formula & space group & functional & calculated E_gap [eV] & observed \\
\hline
RbBiS2 & No. 160 & r2SCAN & 1.64 & RbBiS2 (R-3m): band gap = 1.36 eV (300 K, thermal gap) \\